Computed values

| Formula | Symmetry | Case | observed | Functional | Remark | Result |
|---|---|---|---|---|---|---|
| RuNi₃Al₄ intermetallic | P4/mmm | - | - | HISS | - | calculated band gap E_g 0.00 eV |
| Mo2TiSe6 | C2/m | - | - | r2SCAN+rVV10 | - | enthalpy of formation -0.83 eV atom⁻¹ |
| Ni3Ag | Pm-3m | on the lattice of Ni3In | - | WC | - | magnetic moment 0.39 μ_B/atom |
| B₂NP | Pmc2₁ | - | - | GFN1-xTB (tight binding) | - | electron band mass 2.10 m₀ |
| rubidium silver selenide RbAgSe | P6₃/mmc | - | - | GAM | without LO-TO splitting | highest Γ-point phonon frequency 110 cm⁻¹ |
| MgZn₄Se₃Te₂ | R3m | biaxially strained by -1% in the (0001) plane | - | HSE06 | without LO-TO splitting | highest Γ-point phonon frequency 316 cm⁻¹ |
| CoS2 | Pnnm | - | CoS2 (Pa-3): band gap 0 eV (a metal, no gap) | HSE06 | - | calculated band gap E_g 0.00 eV |
| PoS2 | P-1 | - | - | r2SCANh | - | calculated band gap E_g 1.65 eV |
| P2Se | P21/m | -1.5% biaxial strain in the (001) plane | - | r2SCAN+D3(BJ) | without LO-TO splitting | highest Γ-point phonon frequency 472 cm⁻¹ |
| NbPt₂ intermetallic | I4/mmm | - | NbPt2 (Immm): volume 15.60 Å³/atom (diffraction) | LDA | - | volume 15.8 Å^3/atom |
| Mg₂ZnCdTi₂O₈ | Imm2 | - | - | SevenNet-l3i5 (machine-learned potential) | - | enthalpy of formation -2.44 eV atom⁻¹ |
| Ti₃Cu intermetallic | P4/mmm | - | volume 15.53 Å³/atom (diffraction) | r2SCAN | - | volume 15.7 Å^3/atom |
| Ta₄NbV₂ intermetallic | Cmmm | - | - | WC | - | electronic density of states near the Fermi level (within about 0.4 eV) 1.022 states/eV per atom |
| Mg₃ZnCd intermetallic | Cm | - | - | HSEsol | - | volume 20.7 Å^3/atom |
| VRuPt2 | P4/mmm | on the lattice of VFePt2 | - | WC | - | electronic density of states near the Fermi level (within about 0.2 eV) 1.106 states/eV per atom; mean Fermi velocity ⟨v_F⟩ 2.852 10⁵ m/s |
| cadmium mercury zinc telluride CdHg₂ZnTe₄ | P4̄m2 | biaxially strained by -1% in the (110) plane | - | Stillinger-Weber (force field) | - | energy relative to the unstrained structure 1.116 meV atom⁻¹; mean in-plane stress σ_∥ (positive = tensile) -0.556 GPa |
| ZrTiZn intermetallic | I4mm | - | - | r2SCAN+SOC | - | enthalpy of formation -0.17 eV atom⁻¹ |
| beryllium selenide BeSe | P4/nmm | - | - | HSE06+BSE | - | refractive index n at 589 nm with electron-hole interaction 2.552 |
| zincblende BeS | F4̄3m | biaxially strained by +1% in the (110) plane | - | r2SCAN | without LO-TO splitting | highest Γ-point phonon frequency 558 cm⁻¹ |
| indium aluminum phosphide InAl₄P₅ | R3m | biaxially strained by +0.5% in the (0001) plane | - | r2SCAN | - | lowest zone-center optical phonon frequency (negative if imaginary) 55.61 cm⁻¹; mean κ_lat (T = 300 K) 39.10 W/mK; 300 K lattice thermal conductivity (LTC) transverse to the c axis 51.13 W/mK; isotopically pure lattice thermal conductivity κ_pure at 300 K, averaged over x, y and z 39.15 W/mK |
| Cu2MnSnSSe3 | Cm | - | - | PBEsol+SOC | - | electronic density of states near the Fermi level (within about 0.2 eV) 0.114 states/eV per atom; maximum atom-resolved spin moment 4.140 μ_B; magnitude of the largest atomic orbital magnetic moment 0.011 μ_B |
| Co₂NiAl intermetallic | P4/mmm | -2% axial strain in the [110] direction | - | r2SCAN | - | magnetic moment 0.78 μ_B/atom |
| PdSnIn₂ intermetallic | Cmmm | - | - | r2SCAN | without LO-TO splitting | highest Γ-point phonon frequency 215 cm⁻¹ |
| NbWAl intermetallic | Imma | - | - | r2SCAN+SOC | - | electronic density of states near the Fermi level (within about 0.2 eV) 0.544 states/eV per atom |